DFT results

* orthorhombic ZrTi3N2 (space group Amm2): optB86b-vdW DOS within ~0.2 eV of EF 0.510 states/eV per atom
* trigonal BaCaAg2As2 (space group P-3m1): r2SCAN+SOC (remark: doubtful: the gap is so narrow that the bands may be inverted) reciprocal of the direction-averaged inverse hole effective mass 0.048 m_e
* rhombohedral RbRhSe2 (space group R-3m): PET-OMat-S (machine-learned potential) K0 49 GPa
* rhombohedral KAlSbH (space group R3m): DFT-PBEsol formation energy from the elements -0.32 eV/atom
* orthorhombic Ba2SrSc (space group Pmmm): PET-MAD-S 1.6 (machine-learned potential) lowest q = 0 optical phonon frequency ν_opt (minus sign if imaginary) 27.53 cm⁻¹
* AlBiSbInO6 (space group R3), at 2 GPa: DFT-r2SCAN (remark: without LO-TO splitting) highest-frequency Γ mode without LO–TO splitting 723 cm⁻¹
* scheelite-type CaMoO4, +1% (001) biaxial strain: DFT-HSE06 theoretical lowest direct bandgap 4.889 eV; vs expt.: unstrained CaMoO4 (I41/a): band gap 3.87 eV (powder, optical band gap)
* SrCaMg4In2Sn2 (space group Amm2): BEEF-vdW cell volume per atom 28.3 Å³ per atom